Calculated properties

TlNi2Se2 in I4/mmm, #139; GGA-PBEsol; lattice constant a: 3.810 Å; lattice constant c: 13.14 Å; density: 8.351 g/cm³; mean distance to the nearest neighbour: 2.535 Å; vs experiment: a = 3.87, c = 13.43 Å (ThCr2Si2-type tetragonal, 300 K, powder XRD)
ordered Mg0.5Zn0.5O in P3m1, #156, -0.8% uniaxial strain along [0001]; GW (G₀W₀@PBE); calculated band gap: 3.4 eV; vs experiment: Mg0.5Zn0.5O (alloy, P63mc): band gap 4.5 eV (film)
LaLiSb2 in P4/nmm, #129, -2.25% biaxial strain in the (001) plane; GGA-PBEsol; calculated band gap: 0.0 eV
Al6N3P2As in P3m1, #156; TPSS; density of states within about 0.4 eV of the Fermi level: 0.057 states/eV per atom
ordered W0.25Mo0.75S1.25Se0.75 in Cm, #8; r²SCAN+D3(BJ)-ATM; hole mass (harmonic mean over directions): 0.739 m_e
alpha-SnWO4, +1.2% biaxial strain in the (010) plane; CHGNet 0.3.0 (machine-learned potential); volume: 15 Å³ per atom; vs experiment: unstrained SnWO4 (Pnna): volume 13.65 Å³/atom (diffraction)
ordered Hf0.75Zr0.25O2 in Amm2, #38, +3% uniaxial strain along [001]; HSE06@PBE; calculated band gap: 6.4 eV
MnTe in P63/mmc, at 1 GPa; GGA-PBEsol; volume: 21 Å³ per atom; vs experiment: MnTe (P63/mmc) at ambient pressure: volume 24.89 Å³/atom (diffraction)
Zn2InAl3O8 in R-3m, +1.2% shear strain between [1-100] and [0001]; GGA-PBEsol; calculated smallest direct gap: 2.888 eV
PbSiC2 in P3m1, #156; PET-OMat-S (machine-learned potential) (remark: without LO-TO splitting); highest zone-center phonon: 767 cm⁻¹
Pb2Cd2CuAu in F222, #22, +1.5% uniaxial strain along [001]; GGA-PBE; lattice constant a: 5.351 Å; lattice constant b: 10.06 Å; lattice constant c: 10.37 Å; density: 10.70 g/cm³; mean distance to the nearest neighbour: 2.906 Å; shortest distance from Pb to its first shell of neighbours: 3.066 Å
Al3Nb3N8 in P-6, at 15 GPa; LDA; volume: 12 Å³ per atom
Ni2ZrCoSi4 in Pm, #6, on the lattice of CoPtNi2Si4; GGA-PBEsol; density of states within about 0.2 eV of the Fermi level: 0.373 states/eV per atom
VTaS5 in Pmm2, #25; GGA-PBE; formation energy: -0.6 eV per atom
HfMoPt8 in P-1, +2.4% uniaxial strain along [001], other dimensions held; vdW-DF; calculated band gap: 0.0 eV
Ga2La in P6/mmm, #191, on the lattice of YGa2; GGA-PBE; density of states within about 0.2 eV of the Fermi level: 0.604 states/eV per atom; mean Fermi velocity: 4.297 10⁵ m/s; Drude plasma energy (mean over directions): 3.983 eV; Drude plasma energy (in the basal plane): 4.324 eV; Drude plasma energy (along c): 3.195 eV; resistivity times mean free path, ρλ (mean over directions): 16.17 10⁻¹⁶ Ω m²
Ta2Pr2O9 in C2/m, #12; GGA-PBEsol (remark: doubtful); density of states within about 0.4 eV of the Fermi level: 0.609 states/eV per atom; spin polarisation near the Fermi level: 99.34 %
Zr3Hf3SiC2N3 in Cm, #8, -0.8% biaxial strain in the (001) plane; GGA-PBEsol; calculated band gap: 0.0 eV
AuZn2Ga2 in Ccc2, -0.5% biaxial strain in the (010) plane; GGA-PBE (remark: doubtful: the k-mesh, or the interpolation on it, may be too coarse); density of states within about 0.2 eV of the Fermi level: 0.304 states/eV per atom
Pb2InCsF6 in R3, #146; GGA-PBE; bulk modulus: 20 GPa
ZnHgCdTe3 in Imm2, #44; GGA-PBEsol; bulk modulus: 44 GPa
FeHfSr2O6 in Fm-3m, #225, spins ferromagnetic; r²SCAN (remark: doubtful); density of states within about 0.4 eV of the Fermi level: 0.296 states/eV per atom; spin polarisation near the Fermi level: -99.42 %
NbScCa2O6 in P4/mmm, #123; PW91; formation energy: -3.0 eV per atom
SnCdPbTe3 in Cm, #8, +1.5% uniaxial strain along [100]; GGA-PBEsol; lattice constant a: 19.57 Å; lattice constant b: 4.425 Å; lattice constant c: 8.795 Å; density: 7.393 g/cm³; mean distance to the nearest neighbour: 3.076 Å; shortest distance from Sn to its first shell of neighbours: 3.075 Å